Calculated properties

PBEsol run on B19 VPt, -0.8% uniaxial strain along [010] finished: electronic density of states near the Fermi level (within about 0.2 eV) = 0.956 states/eV per atom, average Fermi velocity = 3.225 10⁵ m/s, E_strain = 1.469 meV per atom, applied uniaxial stress (σ > 0 for tension) = -4.262 GPa
HSE06 run on indium sesquioxide (In2O3) (No. 12) finished: theoretical smallest valence-to-conduction band gap at the same k-point = 2.247 eV [observed: In2O3 (Ia-3): band gap 2.61 eV]
r2SCAN run on Ir3WO8 (Immm) (remark: doubtful: the cell and its end members may not have kept one structure) finished: IrO2–WO2 mixing energy (P42/mnm endmembers as reference) = -41.50 meV per atom
PBEsol run on PbSi5C6 (No. 157) finished: enthalpy of formation = 0.1 eV per atom
r2SCAN run on Zr2As (No. 129) finished: V/N = 20 Å³/atom
r2SCAN run on Cu2ZnSnS4 (I-4) (remark: without LO-TO splitting) finished: highest phonon wavenumber at q = 0 (without LO–TO splitting) = 344 1/cm [observed: highest zone-centre phonon 352 cm⁻¹ (single crystal, polarised Raman scattering)]
AM05 run on CuTlO2 (R-3m) finished: electronic density of states near the Fermi level (within about 0.2 eV) = 0.689 states/eV per atom, average Fermi velocity = 1.494 10⁵ m/s
r2SCAN run on perovskite lanthanum lutetium oxide, -1% uniaxial strain along [100] finished: low-frequency dielectric constant = 33 [observed: unstrained LaLuO3 (perovskite, Pnma): static permittivity 22 (single crystal)]
PBEsol run on SrNiF6 (R-3m), -3% biaxial strain in the (11-20) plane finished: low-frequency dielectric constant = 11
PBEsol run on Mg3Ta2NbN6 (No. 12) finished: electronic density of states near the Fermi level (within about 0.4 eV) = 0.302 states/eV per atom, MgTaN2–MgNbN2 mixing energy (R-3m endmembers as reference) = -4.427 meV per atom
PET-OMat-S (machine-learned potential) run on CaZnAsN (P4/nmm) finished: enthalpy of formation = -0.4 eV per atom
LDA run on Sn2As2Te5 (No. 164), +1% biaxial strain in the (0001) plane finished: E_strain = 1.482 meV per atom, half-trace of the in-plane stress tensor (compression negative) = 0.826 GPa
HSE06 run on Ca2Li2SeTeF2 (No. 99) finished: conduction-band effective mass = 0.36 mₑ
HSE06 run on ScNaSSe (No. 160) finished: theoretical smallest valence-to-conduction band gap at the same k-point = 3.236 eV
SevenNet-0 (machine-learned potential) run on Hf3Ti3Mo2Ga4 (No. 12) finished: V/N = 17 Å³/atom
MS2 run on TiV2TaSi4 (No. 25) finished: electronic density of states near the Fermi level (within about 0.2 eV) = 0.476 states/eV per atom